Crystal  Space group  System  Method  Remark  E<sub>f</sub> [eV atom⁻¹]  expt.
CdBi<sub>2</sub>O<sub>6</sub>  Pmn2<sub>1</sub>  -  SCAN  doubtful: it includes the strain energy of another functional's geometry  -0.83  -
CuCo4AlSe8  F-43m  -  DFT (LDA)  doubtful: it includes the strain energy of another functional's geometry  -0.39  -
4H-tin disulfide  -  ultrathin sheet, 1L  SevenNet-0+D3(BJ) (machine-learned potential)  -  -0.47  -
Ge<sub>9</sub>Si  R3m  -  DFT (PBE)  -  0.01  -
Ge2TeSe  -  sheet  PET-MAD-S 1.6 (machine-learned potential)  doubtful: it relaxed to a cell whose proportions differ from the given one's by over 8%  -0.04  -
alpha-potassium hydrogen difluoride  I4/mcm  -  DFT (PBEsol)  -  -2.33  formation enthalpy = -920.1 kJ/mol (tetragonal, 298 K)
PdNiSi<sub>2</sub>  P2<sub>1</sub>/m  -  DFT (PBE)  -  -0.50  -
SnSSe  P-3m1  sheet, 1 layer  PBE+D3(BJ)  -  -0.35  -
Ge<sub>2</sub>SnSiO<sub>8</sub>  P1  -  RPBE  doubtful: it includes the strain energy of another functional's geometry  -1.70  -
TaGaP  P-62m  -  DFT (r2SCAN)  doubtful: it includes the strain energy of another functional's geometry  -0.18  -
ε-dititanium nitride  P4<sub>2</sub>/mnm  -  DFT (LDA)  doubtful: it includes the strain energy of another functional's geometry  -1.62  formation enthalpy = -397.4 kJ/mol (handbook value quoted as experimental)
SnPb<sub>2</sub>SiO<sub>8</sub>  P2  -  DFT (PBEsol)  -  -1.54  -